{"formula": "Cs2BaCd2Se4", "sg": "C2/m", "xc": "r²SCAN+D4", "calculated widest gap near the Fermi level [eV]": 1.922, "calculated gap between filled and empty levels [eV]": 1.922}
{"formula": "chalcopyrite AgGaSe2", "xc": "r²SCAN+D3(BJ)-ATM", "calculated widest gap near the Fermi level [eV]": 0.876, "calculated gap between filled and empty levels [eV]": 0.876, "observed": "band gap = 1.83 eV"}
{"formula": "Sr2PtH4", "sg": "I4/mmm", "case": "Ag substituting for Pt, 1 in 5", "xc": "r2SCAN", "calculated widest gap near the Fermi level [eV]": 1.477, "calculated gap between filled and empty levels [eV]": 0.000}
{"formula": "pyrite-type ZnO2", "case": "Cd_Zn defect, substituted fraction x = 1/16", "xc": "HSE06", "calculated widest gap near the Fermi level [eV]": 4.381, "calculated gap between filled and empty levels [eV]": 4.381, "observed": "ZnO2 (Pa-3): band gap = 4.6 eV (nanostructure, optical absorption)"}
{"formula": "K₂PbHgCl₆", "sg": "#146", "case": "substitutional Rb on the K site (site 2 of 2), sublattice concentration 1/6", "xc": "PBEsol", "calculated widest gap near the Fermi level [eV]": 1.699, "calculated gap between filled and empty levels [eV]": 1.699}
{"formula": "triclinic K2PbSSe", "sg": "P-1", "xc": "HSE06", "calculated widest gap near the Fermi level [eV]": 1.725, "calculated gap between filled and empty levels [eV]": 1.725}
{"formula": "tetragonal BaYSe2F", "sg": "P4/mmm", "case": "O_i⁰ defect, simulation box of 30 atoms", "xc": "PBEsol", "calculated widest gap near the Fermi level [eV]": 1.677, "calculated gap between filled and empty levels [eV]": 1.677}
{"formula": "tetragonal ordered CdS0.4Se0.6", "sg": "I-4m2", "xc": "PBEsol0", "calculated widest gap near the Fermi level [eV]": 2.134, "calculated gap between filled and empty levels [eV]": 2.134}
{"formula": "orthorhombic BaCdS2", "sg": "Pnma", "case": "V_S⁰ defect (6-fold site), simulation box of 32 atoms", "xc": "DD-PBE0", "calculated widest gap near the Fermi level [eV]": 2.213, "calculated gap between filled and empty levels [eV]": 2.213}
{"formula": "monoclinic ordered Mg0.125Cd0.875Te", "sg": "Cm", "case": "S_Te defect (site 3 of 8), substituted fraction x = 1/24", "xc": "RS-DDH", "calculated widest gap near the Fermi level [eV]": 1.436, "calculated gap between filled and empty levels [eV]": 1.436}
{"formula": "monoclinic RbSbO2", "sg": "C2/c", "case": "Cu_i⁰ defect, simulation box of 32 atoms", "xc": "HSE06", "calculated widest gap near the Fermi level [eV]": 1.851, "calculated gap between filled and empty levels [eV]": 0.955, "net spin moment of the cell [μB]": 1, "largest spin moment on one atom [μB]": 0.061}
{"formula": "rhombohedral K2TlSbCl6", "sg": "R3", "xc": "HSE06", "calculated widest gap near the Fermi level [eV]": 3.365, "calculated gap between filled and empty levels [eV]": 3.365}
{"formula": "rhombohedral SnSb2Te4", "sg": "R-3m", "case": "Ti_Sb defect, substituted fraction x = 1/8", "xc": "r²SCANh", "calculated widest gap near the Fermi level [eV]": 0.578, "calculated gap between filled and empty levels [eV]": 0.578, "net spin moment of the cell [μB]": 1, "largest spin moment on one atom [μB]": 0.948}
{"formula": "matlockite-type CaHCl", "xc": "r²SCAN+D3(BJ)", "calculated widest gap near the Fermi level [eV]": 4.250, "calculated gap between filled and empty levels [eV]": 4.250}
{"formula": "cubic Ba2ScFeO6", "sg": "Fm-3m", "xc": "r²SCAN+rVV10", "remark": "not the ground state", "calculated widest gap near the Fermi level [eV]": 0.714, "calculated gap between filled and empty levels [eV]": 0.714}
{"formula": "orthorhombic YbBr2", "sg": "Pbca", "xc": "PBEsol", "remark": "doubtful: two programs disagree under PBEsol", "calculated widest gap near the Fermi level [eV]": 0.673, "calculated gap between filled and empty levels [eV]": 0.673}